Computed values

| Compound | Space group | Case | Functional | Remark | Result | experiment |
|---|---|---|---|---|---|---|
| La2NiGeO6 | No. 123 | - | DFT (LDA) | doubtful | largest single-site spin moment (m_max) 0.460 μB | - |
| sodium barium vanadium oxide NaBa3VO6 | No. 167 | - | DFT (r2SCAN) | - | largest single-site spin moment (m_max) 0.000 μB | - |
| manganese nickel fluoride MnNi3F8 | No. 10 | - | LDA+U | - | largest single-site spin moment (m_max) 4.627 μB | - |
| manganese thiophosphate | No. 12 | under biaxial strain of +2% in the (001) plane, other dimensions fixed | DFT (r2SCAN) | - | largest single-site spin moment (m_max) 4.282 μB | unstrained MnPS3 (C2/m): ordered moment 4.43 μB (for Mn, by neutron diffraction) |
| copper iron cobalt oxide Cu3Fe2CoO6 | No. 12 | - | PBE+U | - | largest single-site spin moment (m_max) 4.220 μB | - |
| indium manganese oxide InMn7O12 | No. 12 | - | DFT (r2SCAN) | - | largest single-site spin moment (m_max) 3.960 μB | - |
| MnS | Cmc21 | +1.5% uniaxial strain along [100] | DFT-PBEsol | - | largest single-site spin moment (m_max) 3.789 μB; E_strain 0.592 meV/atom; tension-positive uniaxial stress 0.766 GPa | unstrained MnS (α, Fm-3m): ordered moment 5 μB (for Mn, 4.2 K) |
| Lu2Ni2In | P4/mbm | - | DFT-PBE | - | largest single-site spin moment (m_max) 0.000 μB | - |
| rhodochrosite (manganous carbonate) | No. 167 | ↑↓↑↓ spin stacking of (0001) planes | DFT-PBE | - | largest single-site spin moment (m_max) 4.393 μB; ΔE vs. FM start -36.26 meV per Mn atom | MnCO3 (calcite, R-3c): ordered moment 5 μB (for Mn) |
| sodium vanadium oxide Na3V5O14 | No. 157 | - | PBE+U | - | largest single-site spin moment (m_max) 0.000 μB | - |
| manganese bismuth telluride MnBiTe3 | No. 12 | +3% shear, axes [001] and [010] | DFT (LDA) | - | largest single-site spin moment (m_max) 3.416 μB | - |
| magnesium nickel titanium oxide MgNiTi2O6 | No. 146 | - | vdW-DF-C09 | - | largest single-site spin moment (m_max) 1.500 μB | - |
| rubidium copper cobalt fluoride Rb2CuCoF6 | No. 12 | - | DFT (r2SCAN) | - | largest single-site spin moment (m_max) 2.830 μB | - |
| Gd2GaAlO6 | Cm | - | LAK | - | largest single-site spin moment (m_max) 6.700 μB | - |
| CdCl2-type nickelous chloride | No. 166 | (0001) plane strained biaxially by -1% | rev-vdW-DF2 | - | largest single-site spin moment (m_max) 1.418 μB; E_strain 1.833 meV/atom; average in-plane stress (σ_xx + σ_yy)/2 (tensile > 0) -1.246 GPa | unstrained NiCl2 (R-3m): ordered moment 2.11 μB (for Ni) |
| strontium lead ruthenium oxide SrPbRu2O6 | No. 51 | Pmma configuration, 33% heteroatomic pairs | hybrid DFT (HSE06) | - | largest single-site spin moment (m_max) 1.168 μB | - |
| CaV2SiO6 | C2 | - | DFT (r2SCAN) | - | largest single-site spin moment (m_max) 1.990 μB | - |
| intermetallic Ca3MgNi14 | No. 160 | - | DFT-PBE | - | largest single-site spin moment (m_max) 0.460 μB | - |
| sodium cobalt bismuth oxide NaCo4BiO7 | No. 36 | - | DFT (r2SCAN) | - | largest single-site spin moment (m_max) 2.630 μB | - |
| copper zinc oxide CuZn7O8 | No. 38 | - | DFT (r2SCAN) | - | largest single-site spin moment (m_max) 0.641 μB | - |
| chromic sulfide | No. 148 | - | DFT (LDA) | - | largest single-site spin moment (m_max) 2.036 μB | ordered moment 1.72 μB (β, for Cr, 4.2 K, Cr I site) |
| intermetallic Lu4NiCd | No. 216 | - | DFT-PBE | - | largest single-site spin moment (m_max) 0.000 μB | - |
| zinc chromium manganese oxide ZnCr2Mn2O8 | No. 64 | - | PBE+U | - | largest single-site spin moment (m_max) 4.060 μB | - |
| manganese monoselenide | No. 36 | - | DFT-PBE | - | largest single-site spin moment (m_max) 4.643 μB | - |